| formula | symmetry | system | theory | atomic volume [Å³ per atom] | expt. |
|---|---|---|---|---|---|
| monoclinic ordered Zr₀.₅Ti₀.₅N | C2/m | - | r²SCAN+D3(BJ) | 10.8 | - |
| orthorhombic ordered Sn₀.₅Ge₀.₅ | Imm2 | - | PBEsol | 28.6 | - |
| cubic Ag₃AsSe₄ | P4̄3m | under biaxial strain of -2.4% in the (111) plane | HSE06 | 26.0 | - |
| tetragonal Al₂PBi | I4̄2d | +3% axial strain in the [001] direction | PBEsol | 25.6 | - |
| cubic LiCdCl₃ | Pm3̄m | - | LDA | 25.8 | - |
| CdSiN2 | I-42d | at 2 GPa | PBEsol | 11.6 | - |
| rhombohedral SrPb₃S₄ | R3̄m | -0.5% axial strain in the [11̄00] direction | r²SCAN | 26.9 | - |
| tetragonal iron dioxide | P4₂nm | +0.8% axial strain in the [100] direction | MACE-MPA-0+D3(BJ) (machine-learned potential) | 10.4 | unstrained FeO2 (P1): volume 14.21 Å³/atom (diffraction) |
| monoclinic magnesium tetraphosphide | P2₁/c | - | TPSS | 19.7 | volume 19.46 Å³/atom (diffraction) |
| Ge3Pb3C2 | Pmm2 | - | r²SCAN | 21.6 | - |
| zinc-blende magnesium selenide | F4̄3m | - | LDA | 25.3 | - |
| trigonal In₆NP₄As | P3m1 | - | rev-vdW-DF2 | 24.7 | - |
| monoclinic MgCu₂SnSe₃Te | Cm | - | HSE06 | 25.7 | - |
| tetragonal TaIr₂Ga | I4/mmm | - | LDA | 14.5 | - |
| Li2TiF6 | P-31m | - | SevenNet-0 (machine-learned potential) | 10.7 | Li2TiF6 (P42/mnm): volume 10.64 Å³/atom (diffraction) |
| monoclinic cadmium orthogermanate | C2/m | - | MACE-MPA-0+D3(BJ) (machine-learned potential) | 11.9 | Cd2GeO4 (Pnma): volume 13.54 Å³/atom (diffraction) |
| trigonal Sr₂PdPtO₆ | P312 | - | r²SCAN+D3(BJ) | 15.1 | - |
| 3R-Lu₂CCl₂ | - | at p = 3 GPa | HSE06+D3(BJ) | 18.7 | - |
| WC-type molybdenum monophosphide | - | under biaxial strain of +2% in the (112̄0) plane | BLYP | 15.7 | unstrained MoP (P-6m2): volume 14.35 Å³/atom (diffraction) |
| orthorhombic Al₆PAs₄Sb | Pmm2 | - | PET-OMAD-S (machine-learned potential) | 23.4 | - |
| rhombohedral Hf₂WAl₃ | R3̄m | +1.5% axial strain in the [0001] direction | r²SCAN | 17.6 | - |
| orthorhombic ordered CaSe₀.₂₅Te₀.₇₅ | Cmmm | - | WC | 29.9 | - |
| MgHgS2 | I-42d | - | AM05 | 24.4 | - |
| hexagonal TiCo₅ | P6̄2m | - | EAM (force field) | 12.1 | - |
| cubic ordered Ba₀.₅Sr₀.₅TiO₃ | Fm3̄m | - | r²SCAN | 12.3 | - |
| cubic ScRhSe | F4̄3m | - | MS2 | 18.4 | - |
| orthorhombic VCu | Pmma | - | PBEsol | 12.1 | - |
| orthorhombic NbMo | Cmmm | - | PBEsol | 16.3 | - |
| Mg3STe2 | P-3m1 | - | LDA+SOC | 22.3 | - |
| cubic ordered Cd₀.₂₅Zn₀.₇₅Te | P4̄3m | - | PET-OMat-S (machine-learned potential) | 31.2 | - |
| tetragonal Cr₄In | I4/m | - | MACE-MPA-0 (machine-learned potential) | 13.7 | - |
| tetragonal ordered Sn₀.₂₅Ge₀.₅Si₀.₂₅Se₂ | P4̄ | - | PBEsol | 27.5 | - |